Crystal  Symmetry  Case  Functional  Remark  Result  experiment
SnGeSeTe  #6  at p = 1 GPa  GW (G0W0 from PBE)  -  theoretical minimum direct band gap 0.741 eV  -
SnSi₂C₃  #8  ε_biax = +1.5% in the (001) plane, all other strains zero  PET-OMat-S (machine-learned potential)  -  strain energy 7.451 meV atom⁻¹; average in-plane normal stress (+ tensile, − compressive) 6.236 GPa  -
chalcopyrite AgGaTe₂  -  -  PBE  -  Hill shear modulus 15.90 GPa; VRH-averaged elastic modulus E 42.51 GPa; elastic stiffness coefficient c11 57.75 GPa; elastic stiffness coefficient c12 35.22 GPa; elastic stiffness coefficient c13 36.99 GPa  -
TlAuNP  R3m  at 3 GPa  PBEsol  -  total density of states (TDOS) at E_F 0.570 states/eV per atom; Fermi-surface average of v_F 5.678 10⁵ m/s  -
Ga₂B₂N₃As  #25  at p = 2 GPa  LDA  -  average electron effective mass 0.17 m_e  -
BaPbTiSnO₆  #216  uniaxial [001] strain of -1.2%  HSEsol  -  theoretical minimum direct band gap 4.293 eV  -
Ta₂NbMoCo₈  #156  -  PET-OMat-S (machine-learned potential)  -  cell volume per atom 12.5 A^3/atom  -
MoRe₃  #194  -  LDA  doubtful: it includes the strain energy of another functional's geometry  relative total energy (Pmm2 phase taken as zero) -2.06 meV atom⁻¹  -
Fe₂CoPt  #99  -  MACE-MPA-0 (machine-learned potential)  -  cell volume per atom 12.9 A^3/atom  -
Ni₆Si₂Ge  #174  at p = 15 GPa  PBEsol  -  cell volume per atom 10.3 A^3/atom  -
Hf₂Ti₃N₅  #166  uniaxial [0001] strain of +1%  PBEsol  -  theoretical bandgap 0.00 eV  -
RuCo₂PtAl₄  #65  -1% biaxial strain parallel to (001)  PBEsol  -  a-axis lattice constant 5.724 angstrom; length of lattice vector b 11.39 angstrom; lattice parameter c 3.029 angstrom; calculated density 8.776 g/cc; mean nearest-neighbor separation 2.502 angstrom; smallest first-neighbour distance of ruthenium 2.542 angstrom  -
ZrSn₃S₈  #166  -  RPBE  -  average electron effective mass 0.19 m_e  -
WCo₃Si₈  #65  -  GFN1-xTB (tight binding)  doubtful: it relaxed to a cell whose proportions differ from the given one's by over 8%  Hill shear modulus 30.96 GPa; VRH-averaged elastic modulus E 87.21 GPa  -
MnZrO₃  #161  ε_biax = -3% in the (0001) plane, all other strains zero  PBE  -  mean nearest-neighbor separation 2.035 angstrom; smallest first-neighbour distance of zirconium 2.034 angstrom; first-shell Zr bond distance (max.) 2.166 angstrom  -
Sn₄Ge₂Se₃Te₃  #10  at p = 8 GPa  LDA  -  cell volume per atom 23.7 A^3/atom  -
CuInPCl  #10  at p = 3 GPa  PBE  -  density of states within about 0.4 eV of the Fermi energy 0.274 states/eV per atom  -
CoAuGa3  P3m1  -  MACE-MPA-0 (machine-learned potential)  -  enthalpy of formation -0.22 eV per atom  -
cubic perovskite CsCdF3  Pm-3m  -2% biaxial strain in the (001) plane  r²SCAN  -  average electron effective mass 0.42 m_e  -
InGa₂As₃  #156  ε_biax = +1.6% in the (101̄0) plane, all other strains zero  PBE0  doubtful: the step to a band edge, which was taken from another method's bands, may not hold here  theoretical bandgap 0.94 eV  -
ferroelectric LiTaO3  R3c  -  PBE  -  cell volume per atom 10.9 A^3/atom  volume = 10.57 Å³/atom (293 K, diffraction)
RbYCr₂O₆  #123  uniaxial [100] strain of -1.2%  MACE-MPA-0 (machine-learned potential)  -  cell volume per atom 11.6 A^3/atom  -
Pb₂ZrTiO₆  #123  at p = 2.5 GPa  PBEsol  doubtful  average electron effective mass 0.27 m_e  -
Pb₂HfTiO₆  #99  -  PBEsol  doubtful  average electron effective mass 0.80 m_e  -